PBE predicts that Ga5Al3N8 in P3m1 has a calculated largest gap near E_F of 2.300 eV and a calculated highest occupied to lowest unoccupied eigenvalue gap of 2.300 eV.
PBEsol predicts that a hafnium atom occupying a thorium lattice site in half-Heusler SnPtTh (1-in-8 replacement) has a calculated largest gap near E_F of 0.597 eV and a calculated highest occupied to lowest unoccupied eigenvalue gap of 0.597 eV.
r2SCAN gives a neutral vacancy on the zinc sublattice in ZnK4PAs in No. 160 (supercell size: 28 atoms) a calculated largest gap near E_F of 0.828 eV and a calculated highest occupied to lowest unoccupied eigenvalue gap of 0.301 eV.
PBEsol predicts that a mercury atom occupying an aluminum lattice site (site 1 of 2) in Sc3GaAl2N6 (scandium gallium aluminum nitride) in No. 1 (1-in-4 replacement) (remark: doubtful: the moment doesn't fit the electron count, so bands are partly filled on this k-mesh) has a calculated largest gap near E_F of 1.146 eV and a calculated highest occupied to lowest unoccupied eigenvalue gap of 0.000 eV.
HSE06 gives a neutral vacancy on the aluminum sublattice (site 1 of 2) in Al2InBP4 in No. 156 (supercell size: 32 atoms) a calculated largest gap near E_F of 0.289 eV and a calculated highest occupied to lowest unoccupied eigenvalue gap of 0.000 eV.
PBE+D3(BJ) gives Sn2HfS4Se2 in No. 156 a calculated largest gap near E_F of 0.588 eV and a calculated highest occupied to lowest unoccupied eigenvalue gap of 0.588 eV.
HSEsol predicts that neutral fluorine at an interstitial site in rutile-type SiO2 (supercell size: 24 atoms) (remark: doubtful) has a calculated largest gap near E_F of 3.431 eV. In experiments on undoped SiO2 (P42/mnm), the optical gap is 8.75 eV (single crystal, 290 K, optical absorption threshold).
PBE gives a manganese atom occupying a copper lattice site in RbCuO (rubidium copper oxide) in No. 139 (1-in-12 replacement) a calculated largest gap near E_F of 0.687 eV and a calculated highest occupied to lowest unoccupied eigenvalue gap of 0.687 eV.
GFN1-xTB (tight binding) gives a vanadium atom occupying a tungsten lattice site (next to 3 S and 3 Se) in W2SSe3 in No. 156 (1-in-8 replacement) a calculated largest gap near E_F of 0.531 eV and a calculated highest occupied to lowest unoccupied eigenvalue gap of 0.000 eV.
PBE0 gives ScAlO3 (scandium aluminum oxide) in No. 161 a calculated largest gap near E_F of 7.497 eV and a calculated highest occupied to lowest unoccupied eigenvalue gap of 7.497 eV.
PBE+D3(BJ) predicts that BaNa4S2Br2 in No. 123 has a calculated largest gap near E_F of 2.175 eV and a calculated highest occupied to lowest unoccupied eigenvalue gap of 2.175 eV.
PBE0@PBE predicts that InGa2AlO6 (indium gallium aluminum oxide) in No. 146 has a calculated largest gap near E_F of 5.069 eV and a calculated highest occupied to lowest unoccupied eigenvalue gap of 5.069 eV.
HSE06@PBE predicts that a nitrogen atom occupying an oxygen lattice site in LiIO3 in No. 173 (5.56% N doping) (remark: doubtful) has a calculated largest gap near E_F of 2.123 eV. Experiment gives undoped LiIO3 (P63) a band gap of 4.0 eV (298 K).
PBE predicts that α-CdSO4 in Pmn21 has a calculated largest gap near E_F of 3.040 eV and a calculated highest occupied to lowest unoccupied eigenvalue gap of 3.040 eV.
r2SCAN predicts that Ti5SiN8 in No. 82 has a calculated largest gap near E_F of 1.376 eV and a calculated highest occupied to lowest unoccupied eigenvalue gap of 1.376 eV.
HSE06@PBE predicts that Zn5HgS3Se3 in No. 156 has a calculated largest gap near E_F of 1.848 eV and a calculated highest occupied to lowest unoccupied eigenvalue gap of 1.848 eV.